Calculated properties

Formula & Space group & Case & measured & Functional & Calculated largest gap near E$_{F}$ [eV] & Calculated energy gap between occupied and unoccupied states [eV] \\
\hline
ordered Hf$_{0.25}$Zr$_{0.75}$O$_{2}$ & P-42m, No. 111 & - & - & HSE06@PBE & 6.173 & 6.173 \\
CuPt-ordered InAlP2 & R3m & Sn substituting for Al, 25% Sn & Al0.5In0.5P (alloy, F-43m): smallest direct gap = 2.61 eV (film, 6e+17 carriers per cm³, p-type cladding layer in laser structure, photoreflectance) & LDA & 0.307 & 0.000 \\
Ga2Al2SbAs3 & Amm2 & - & - & vdW-DF-C09 & 0.436 & 0.436 \\
ordered Mg$_{0.8}$Zn$_{0.2}$O & R-3m, No. 166 & neutral missing Zn atom, 40-atom host supercell & - & mBJ & 5.114 & 0.000 \\
ordered PbHf$_{0.5}$Ti$_{0.5}$O$_{3}$ & I4mm, No. 107 & - & - & B3LYP & 3.962 & 3.962 \\
HfO2 & Pbca & - & HfO2 (phase not stated): band gap = 5.6 eV & HSE06@PBE & 6.156 & 6.156 \\
In$_{2}$GeSiO$_{7}$ & Cm, No. 8 & neutral missing O atom (site 5 of 5), 33-atom host supercell & - & revPBE & 2.316 & 2.316 \\
tetragonal platinum(II) sulfide & - & - & band gap = 0.64 eV (thermal gap) & PBE0 & 2.331 & 2.331 \\
ordered Hf$_{0.5}$Ti$_{0.5}$CoSb & R3m, No. 160 & Sc on the Ti site, 14.3% Sc substitution & - & r2SCAN & 1.242 & 0.000 \\
ordered Hf$_{0.5}$Ti$_{0.5}$O$_{2}$ & C2/m, No. 12 & - & Hf0.5Ti0.5O2 (orthorhombic, Pbcn): optical gap = 3.42 eV (film, annealed, indirect allowed transition, XPS Hf:Ti 0.38:0.62, optical absorption) & PBEsol & 2.713 & 2.713 \\
ordered PbS$_{0.5}$Se$_{0.5}$ & R-3m, No. 166 & - & PbS0.5Se0.5 (alloy, Fm-3m): band gap = 0.33 eV (300 K) & HSE06@PBE & 0.777 & 0.777 \\
ordered Si$_{0.5}$Ge$_{0.25}$Sn$_{0.25}$ & Pmm2, No. 25 & in-plane biaxial strain of +2%, (001)-oriented, i.e. {001} in the tetragonal setting & - & PBE0 & 1.269 & 1.269 \\